crystal & space group & case & functional & remark & result & experiment \\
\hline
InAlO₃ & R3m, No. 160 & - & HSE06 & - & calculated energy gap 3.64 eV & - \\
Ta3SbSe10 & P4mm & - & HSE06 & - & calculated energy gap 0.00 eV & - \\
ordered Ba₀.₅Sr₀.₅HfO₃ & Fm-3m, No. 225 & - & SevenNet-l3i5 (machine-learned potential) & - & lowest Γ-point phonon frequency excluding acoustic modes (imaginary reported as negative) -107.8 cm^-1 & - \\
CuF & P6₃mc, No. 186 & - & PBE & doubtful: the gap is so narrow that the bands may be crossed or inverted & calculated minimum vertical band gap 0.471 eV & - \\
Zr5C2N3 & C2/m & +1.5% uniaxial strain along [100], other dimensions held & PBEsol & - & calculated energy gap 0.00 eV & - \\
HfZrTiN₃ & P3m1, No. 156 & (0001) in-plane biaxial strain of -2.4% & PET-MAD-S 1.6 (machine-learned potential) & - & average volume per atom 10.8 Å³ per atom & - \\
MgZn3Se4 & P3m1 & +3% biaxial strain in the (0001) plane & PBEsol+D3(BJ) & - & average volume per atom 24.0 Å³ per atom & - \\
Ga5ScN6 & Cm & - & GFN1-xTB (tight binding) & - & lowest Γ-point phonon frequency excluding acoustic modes (imaginary reported as negative) 71.42 cm^-1 & - \\
In₂GaAl₃As₆ & P3m1, No. 156 & - & PET-OMat-S (machine-learned potential) & - & Voigt–Reuss–Hill shear modulus 32.56 GPa; Hill Young's modulus EH 82.35 GPa; C11 104.3 GPa; C12 40.85 GPa; C13 28.09 GPa; C33 122.7 GPa & - \\
MnCO3 & R-3c & at 5 GPa & MACE-MPA-0 (machine-learned potential) & - & average volume per atom 10.5 Å³ per atom & MnCO3 (R-3c) at ambient pressure: volume = 10.29 Å³/atom (295 K, diffraction) \\
ordered Si₁.₅Ge₁.₅N₄ & Pm, No. 6 & [100]–[010] shear strain: +4.5% & PBE & - & avg. NN distance rNN 1.771 Å; shortest Ge–neighbor distance in the first coordination shell 1.823 Å; longest Ge–neighbour distance in the first coordination sphere 1.870 Å & - \\
ordered LaPd₂Ga₁.₅Al₁.₅ & P6/mmm, No. 191 & (10-10) in-plane biaxial strain of +1% & PET-OMat-S (machine-learned potential) & - & average volume per atom 19.0 Å³ per atom & - \\
Sc₂CdSnO₆ & P-6m2, No. 187 & - & MACE-MPA-0+D3(BJ) (machine-learned potential) & - & C44 43.11 GPa & - \\
ordered In₀.₂₅Ga₀.₇₅Te & P3m1, No. 156 & - & PET-MAD-S 1.6+D3(BJ) (machine-learned potential) & - & average volume per atom 31.5 Å³ per atom & - \\
anatase-type ZrO2 & I41/amd & -3% biaxial strain in the (110) plane & rigid-ion Morse (force field) & - & energy relative to the unstrained structure 17.29 meV per atom; average in-plane stress (tensile positive) -6.568 GPa & - \\
ordered Sn₀.₅Ge₀.₅ & P6₃/mmc, No. 194 & - & WC & - & electronic DOS in a window of about ±0.2 eV centered on the Fermi energy 0.470 states/eV per atom; mean magnitude of the group velocity on the Fermi surface 10.36 10⁵ m/s; Voigt–Reuss–Hill shear modulus 15.18 GPa; Hill Young's modulus EH 41.78 GPa; energy per atom referenced to the P-3m1 structure 24.56 meV per atom; νH 0.376 & - \\
CrCo₃Si₄ & R3, No. 146 & - & PBEsol & - & a 6.267 Å; c-axis length 7.729 Å; mass density 6.464 g/cm³; avg. NN distance rNN 2.284 Å & - \\
ordered Hg₀.₅Zn₀.₅S & Cm, No. 8 & (001) in-plane biaxial strain of +1.6% & r²SCAN & - & longest Hg–neighbour distance in the first coordination sphere 2.589 Å; strain along the (001) plane normal -1.862 % & - \\
IrPt₂NiSi₄ & Pm, No. 6 & (100) in-plane biaxial strain of +0.75% & PBE & - & electronic DOS in a window of about ±0.2 eV centered on the Fermi energy 0.266 states/eV per atom; energy relative to the unstrained structure 1.547 meV per atom; average in-plane stress (tensile positive) 2.420 GPa & - \\
monoclinic ferroelectric SnPS₃ & - & - & r²SCAN & - & CBM effective mass 0.72 m_e & - \\
TaSbO5 & I4mm & - & PBE & without LO-TO splitting & highest optical phonon frequency at Γ 982 cm^-1 & - \\
ScNbO₄ & P-4m2, No. 115 & - & HSE06 & - & calculated minimum vertical band gap 3.589 eV & ScNbO4 (monoclinic wolframite-type, P2/c): band gap = 4.8 eV (powder, UV-vis diffuse reflectance) \\
ordered Ga₀.₇₅Al₀.₂₅P₀.₈₇₅As₀.₁₂₅ & P3m1, No. 156 & biaxially strained by +2.25% in the (0001) plane, cell otherwise fixed & r²SCAN & - & avg. NN distance rNN 2.394 Å; shortest P–neighbor distance in the first coordination shell 2.388 Å; longest P–neighbour distance in the first coordination sphere 2.412 Å & - \\
RuCoNiSi6 & Imm2 & - & PET-OMat-S (machine-learned potential) & - & Voigt–Reuss–Hill shear modulus 43.55 GPa; Hill Young's modulus EH 120.0 GPa & - \\